{"compound": "α-stannous sulfide", "method": "vdW-DF2", "bulk modulus K [GPa]": 21, "expt.": "bulk modulus = 36.6 GPa (synchrotron powder XRD under pressure)"}
{"compound": "monoclinic CrKO7P2", "space_group": "C2", "system": "at the lattice parameters of KCrAs2O7", "method": "PBE", "largest atomic spin magnetic moment [Bohr magnetons]": 3.130}
{"compound": "PbSrSn2O6", "space_group": "P4/mmm", "method": "PBEsol", "lowest ω_opt(Γ) (< 0 if imaginary) [cm-1]": -90.44, "⟨ε∞⟩": 5.154, "mean long-wavelength refractive index": 2.270, "birefringence n∥ − n⊥ relative to the optic axis": -0.044}
{"compound": "monoclinic BiCl16Nb2Sb", "space_group": "C2", "system": "uniaxial strain ε = +3% along [010]", "method": "PBE+D3(BJ)", "V/N [Å3/atom]": 29}